CsCu2I3 (Cmcm) by GGA-PBEsol => density 5.109 g/cm³, mean distance to the nearest neighbour 2.802 Å, lattice constant a 11.37 Å, lattice constant b 13.65 Å, lattice constant c 5.365 Å, mean distance from the I site to its first shell of neighbours 2.637 Å; vs expt.: density 5.01 g/cm³ (single crystal), a = 10.548, b = 13.172, c = 6.097 Å (diffraction, on the paper's own axes)
CsCl-type CoSi (Pm-3m) by GGA-PBEsol => density 6.926 g/cm³, mean distance to the nearest neighbour 2.384 Å, lattice constant a 2.753 Å, shortest distance from Co to another atom 2.384 Å; vs expt.: CoSi (B20, P213): density 6.5 g/cm³
rhombohedral HgB$_2$ZrO$_6$ (R$\bar{3}$) by GGA-PBE => density 5.788 g/cm³, mean distance to the nearest neighbour 1.565 Å, lattice constant a 5.019 Å, lattice constant c 16.16 Å, mean distance from the Hg site to its 6 nearest neighbours 2.453 Å
hexagonal CdIn$_2$SiO$_6$ (P$\bar{6}$m2) by r²SCAN => density 6.070 g/cm³, mean distance to the nearest neighbour 1.937 Å, lattice constant a 3.472 Å, lattice constant c 12.22 Å, mean distance from the Si site to its 5 nearest neighbours 1.856 Å
orthorhombic KGe$_3$P$_3$ (Pmc2$_1$) by LDA => density 3.460 g/cm³, mean distance to the nearest neighbour 2.452 Å, lattice constant a 3.612 Å, lattice constant b 8.931 Å, lattice constant c 10.41 Å, mean distance from the K site to its 6 nearest neighbours 3.253 Å
rhombohedral YSc$_3$Ga$_3$N$_7$ (R3m) by GGA-PBEsol => density 5.796 g/cm³, mean distance to the nearest neighbour 2.196 Å, lattice constant a 3.154 Å, lattice constant c 52.99 Å, mean distance from the Ga site to its 6 nearest neighbours 2.171 Å
tetragonal GeSb$_2$Te$_4$ (I$\bar{4}$m2) by r²SCAN => density 6.165 g/cm³, mean distance to the nearest neighbour 3.009 Å, lattice constant a 6.080 Å, lattice constant c 12.04 Å, mean distance from the Te site to its first shell of neighbours 3.035 Å; vs expt.: GeSb2Te4 (stable, layered, R-3m): density 6.467 g/cm³ (calculated from lattice parameters)
tetragonal In$_3$PAs$_2$ (I$\bar{4}$m2) by GGA-PBE => density 5.093 g/cm³, mean distance to the nearest neighbour 2.637 Å, lattice constant a 4.326 Å, lattice constant c 18.31 Å, mean distance from the In site to its 4 nearest neighbours 2.647 Å
SiGe7 (P-43m), -2% biaxial strain in the (110) plane by GGA-PBEsol => density 5.083 g/cm³, mean distance to the nearest neighbour 2.404 Å, shortest distance from Si to its first shell of neighbours 2.385 Å, longest distance from Si to its first shell of neighbours 2.407 Å, strain normal to the (110) plane 1.083 %
Ir3Al (P-3m1) by GGA-PBE => density 17.52 g/cm³, mean distance to the nearest neighbour 2.636 Å, lattice constant a 2.779 Å, lattice constant c 8.554 Å, mean distance from the Ir site to its 12 nearest neighbours 2.739 Å
monoclinic Ti$_2$P$_2$As$_3$Cl$_3$ (Cm) by PBE+D3(BJ) => density 3.954 g/cm³, mean distance to the nearest neighbour 2.317 Å, lattice constant a 6.391 Å, lattice constant b 10.74 Å, lattice constant c 6.218 Å, β of the conventional cell 105.8 °
fcc Al by GGA-PBE => density 2.721 g/cm³, mean distance to the nearest neighbour 2.856 Å, lattice constant a 4.038 Å, mean distance from the Al site to its 12 nearest neighbours 2.856 Å; vs expt.: density 2.7 g/cm³ (cast), a = 4.05 Å (pure aluminum)
tetragonal TiO$_2$ (P4$_2$/nmc) by LDA => density 4.734 g/cm³, mean distance to the nearest neighbour 1.885 Å, lattice constant a 3.343 Å, lattice constant c 5.013 Å, mean distance from the Ti site to its 4 nearest neighbours 1.885 Å; vs expt.: TiO2 (rutile, P42/mnm): density 4.2 g/cm³
BC8 C by r²SCAN => density 3.567 g/cm³, mean distance to the nearest neighbour 1.450 Å, lattice constant a 4.473 Å, shortest distance from C to another atom 1.450 Å; vs expt.: C (pyrolytic carbon): density 2.21 g/cm³
tetragonal LaPtGe (I4$_1$md) by r²SCAN => density 9.770 g/cm³, mean distance to the nearest neighbour 2.745 Å, lattice constant a 4.290 Å, lattice constant c 15.02 Å, mean distance from the Pt site to its 3 nearest neighbours 2.490 Å; vs expt.: a = 4.266, c = 14.955 Å (powder XRD)
tetragonal WVSi (I4mm) by GGA-PBE => density 10.40 g/cm³, mean distance to the nearest neighbour 2.636 Å, lattice constant a 3.198 Å, lattice constant c 8.208 Å, mean distance from the V site to its 10 nearest neighbours 2.659 Å
tetragonal FeF$_2$ (P4$_2$/mnm) by GGA-PBEsol (remark: not the ground state) => density 4.427 g/cm³, mean distance to the nearest neighbour 2.013 Å, lattice constant a 4.996 Å, lattice constant c 2.821 Å, mean distance from the Fe site to its 6 nearest neighbours 2.053 Å; vs expt.: density 4.28 g/cm³ (rutile), a = 4.694, c = 3.31 Å (diffraction)
Cr3Si-type Nb$_3$Rh, -1.5% [110] uniaxial strain by GGA-PBE => density 9.271 g/cm³, mean distance to the nearest neighbour 2.643 Å, shortest distance from Nb to its first shell of neighbours 2.571 Å, longest distance from Nb to its first shell of neighbours 3.176 Å, mean transverse strain 0.512 %
trigonal Ga$_6$NP$_3$Sb$_2$ (P3m1) by r²SCAN => density 4.969 g/cm³, mean distance to the nearest neighbour 2.323 Å, lattice constant a 3.917 Å, lattice constant c 19.34 Å, mean distance from the Ga site to its first shell of neighbours 2.415 Å
cubic GaS (F$\bar{4}$3m) by PBE+D3(BJ) => density 3.416 g/cm³, mean distance to the nearest neighbour 2.523 Å, lattice constant a 5.828 Å, shortest distance from Ga to another atom 2.523 Å; vs expt.: GaS (P63/mmc): density 3.86 g/cm³ (298 K)
orthorhombic Cs$_2$HgS$_2$ (Pbam) by GGA-PBEsol => density 4.872 g/cm³, mean distance to the nearest neighbour 2.809 Å, lattice constant a 7.916 Å, lattice constant b 10.10 Å, lattice constant c 4.524 Å, mean distance from the S site to its first shell of neighbours 2.311 Å
orthorhombic ZrNbSiGe (Pmm2) by GGA-PBEsol => density 6.936 g/cm³, mean distance to the nearest neighbour 2.654 Å, lattice constant a 3.725 Å, lattice constant b 7.702 Å, lattice constant c 4.754 Å, mean distance from the Zr site to its 11 nearest neighbours 2.901 Å
Sn2GeSe3 (P-3m1) by GGA-PBE => density 5.822 g/cm³, mean distance to the nearest neighbour 2.941 Å, lattice constant a 4.185 Å, lattice constant c 10.29 Å, mean distance from the Se site to its 6 nearest neighbours 2.964 Å
monoclinic BaCO$_3$ (C2/m) by LDA => density 4.432 g/cm³, mean distance to the nearest neighbour 1.554 Å, lattice constant a 7.227 Å, lattice constant b 5.190 Å, lattice constant c 8.571 Å, β of the conventional cell 113.1 °; vs expt.: BaCO3 (Pnma): density 4.3 g/cm³ (288 K)